Computed values

Calculations on NbScSi (Pnma, No. 62) with DFT (r2SCAN) (remark: the magnetic order is undecided) yield a net magnetization of 0.19 μ_B/atom.
With DFT (r2SCAN), we obtain for Sn6La2Li (Cmm2, No. 35) (non-spin-polarized) an atomic volume of 27.5 Å3/atom.
With r²SCAN+U+rVV10, we obtain for MgSO4 (Cmcm, No. 63) an atomic volume of 10.8 Å3/atom. As measured, it has a volume of 11.03 Å³/atom (300 K, diffraction).
Calculations on Zr3Y4O12 (P-1, No. 2) with DFT (r2SCAN) yield a ΔEf of -3.84 eV/atom.
Calculations on InKBr4 (Pnna, No. 52) with r²SCAN's bands fitted to HSE06's (with spin-orbit coupling) yield an Eg used (HSE06+SOC) of 3.99 eV.
With r²SCAN+U, we obtain for wurtzite CoO (remark: without scattering by spins) a BTE-calculated LTC along the a axis at 300 K using r2SCAN+U of 52.73 W m-1 K-1, a lattice contribution to the thermal conductivity along b at 300 K (Peierls–Boltzmann equation, r2SCAN with a Hubbard U correction) of 52.73 W m-1 K-1, a c-axis lattice thermal conductivity at 300 K from the Boltzmann transport equation with r2SCAN+U of 59.91 W m-1 K-1, a maximum directional κL at 300 K from the r2SCAN+U phonon Boltzmann transport equation of 59.91 W m-1 K-1 and a r2SCAN+U BTE mean phonon thermal conductivity at 300 K neglecting phonon-isotope scattering of 55.15 W m-1 K-1.
Calculations on Sc2SiTe (R-3m, No. 166) with hybrid DFT (HSE06) yield a density of 4.44 g/cc and a formation energy ΔEcp relative to the most competing phases of 42 meV per atom.
Calculations on InBiO4 (Cmmm, No. 65) with DFT (r2SCAN) yield a ΔEf of -1.30 eV/atom.
With DFT (r2SCAN), we obtain for the (001) surface of Mn4RuAl5 (Pmmm) a specific surface energy of 1.75 J/m^2.
With DFT (r2SCAN), we obtain for MoTi3 (Cmcm, No. 63) a density of 6.05 g/cc, a formation energy ΔEcp relative to the most competing phases of 54 meV per atom, an E_coh per atom of 4.93 eV/atom and a density of states at the Fermi level of 1.24 per eV per atom.
Calculations on Bi2PbSe4 (R-3m, No. 166) with AMSET without the carriers' screening of phonons (r²SCAN's bands fitted to HSE06's, with spin-orbit coupling) yield a polar optical phonon (POP) fraction of intrinsic electron scattering at 600 K of 98 %, an n-type power factor anisotropy at 600 K (AMSET, best-axis peak over worst-axis value at the same doping) of 8.6, a maximum n-type power factor along the best axis at 600 K (AMSET) of 4.4 μW/(cm K²), an electrical conductivity at an electron concentration of 10¹⁹ cm⁻³ and 600 K (AMSET) of 179 S/cm and an electron drift mobility μ computed using AMSET at a carrier density of 10¹⁹ cm⁻³ and 600 K of 110 cm² V⁻¹ s⁻¹.
With r²SCAN+rVV10, we obtain for a (013) slab of NbIBr2Cl (Immm, No. 71) a specific surface energy of 0.13 J/m^2.
Calculations on Li4MgHg3 (Immm) with DFT (r2SCAN) yield a ΔEf of -0.32 eV/atom.
Calculations on the (105) surface of BaBi2Ta2O9 (I4/mmm) with DFT (r2SCAN) yield a specific surface energy of 0.89 J/m^2.
With r²SCAN+rVV10, we obtain for Sr3Si2As4 (C2/c, No. 15) a bulk modulus B of 48 GPa.
Calculations on luzonite-type AlGa3As4 with hybrid DFT (HSE06) yield an atomic volume of 22.9 Å3/atom.
Calculations on gamma-SeO2 with the Bethe-Salpeter equation (on r²SCAN's bands) yield a Bethe-Salpeter binding energy Eb of the first singlet exciton of 1.278 eV, an exciton singlet–triplet splitting of 473.3 meV, an oscillator strength f of the lowest-energy bright exciton, maximized over light polarization of 7.0 per nm³, a total oscillator strength per unit volume of the lowest-energy bright exciton of 2.33 per nm³, an energy of the first non-dark singlet exciton relative to the lowest singlet of 0.000 meV and an energy separation from S1 to the first bright excitonic state of 0.000 meV.
With r²SCANh, we obtain for chalcopyrite MgGeP2 an atomic volume of 21.9 Å3/atom.
Calculations on RhNi2La2 (Immm, No. 71) with DFT (r2SCAN) yield a ΔEf of -0.44 eV/atom.
With hybrid DFT (HSE06), we obtain for zabuyelite (Li2CO3) (C2/c) a net magnetization of 0.00 μ_B/atom.
Calculations on CaSrP2 (P-62m, No. 189) with DD-RSH-CAM with spin-orbit coupling yield a computed VBM–CBM gap of 1.15 eV.
Calculations on V4SiC3 (P63/mmc) with DFT (r2SCAN) yield a density of 5.52 g/cc, a formation energy ΔEcp relative to the most competing phases of 66 meV per atom, an E_coh per atom of 6.34 eV/atom and a density of states at the Fermi level of 0.71 per eV per atom.
Calculations on Rb2TeS4 (C2/m) with r²SCANh yield a ΔEf of -0.74 eV/atom.
With DFT (r2SCAN), we obtain for InLa2Ge2 (P4/mbm, No. 127) a phonon-limited resistivity at 300 K along the most conductive direction (r2SCAN, with any spin-orbit correction) of 37.92 μΩ cm.
With hybrid DFT (HSE06), we obtain for tetradymite-type Bi2Te2Se (R-3m, No. 166) a computed direct band gap of 0.92 eV. When it is measured, the band gap is 0.3 eV (n-type).
With Boltzmann equation in r²SCAN+rVV10, we obtain for AlKTe2 (I4/mcm, No. 140) a relative coherence contribution to the lattice thermal conductivity at 300 K (BTE, r2SCAN) of 2.69 %, an anisotropy factor κ_lat(max)/κ_lat(min) at T = 300 K from the BTE with the r2SCAN meta-GGA of 3.93, a r2SCAN BTE phonon thermal conductivity κph in the direction of poorest heat conduction at 300 K of 1.21 W m-1 K-1, an average relative linewidth ⟨Γ/ω⟩ at 300 K from the r2SCAN phonon Boltzmann equation of 1.55 % and a mean κ_lat at T = 300 K obtained by solving the phonon Boltzmann equation with r2SCAN force constants of 2.40 W m-1 K-1.
With DFT (r2SCAN), we obtain for a (110) slab of TiZrN2 (P4/mmm, No. 123) a specific surface energy of 1.45 J/m^2.
Calculations on HgCu2O4 (P-1, No. 2) with DFT (r2SCAN) yield a density of 7.07 g/cc and an E_coh per atom of 3.29 eV/atom.
With DFT (r2SCAN), we obtain for AlGaZnO4 (Imma, No. 74) a κL along the highest-κ direction at 300 K (r2SCAN, BTE) of 24.50 W m-1 K-1.
With r²SCAN+U, we obtain for Ni4Li3SbO8 (C2/m, No. 12) a net magnetization of 0.25 μ_B/atom.
With DFT (r2SCAN), we obtain for SnY5Te4 (I4/m, No. 87) an electrical resistivity at 300 K of 32.5 μΩ cm.
Calculations on SnRb4S4 (P-43n, No. 218) with hybrid DFT (HSE06) yield an atomic volume of 34.8 Å3/atom. Experiment gives SnRb4S4 (P-43n) a volume of 33.81 Å³/atom (294 K, diffraction).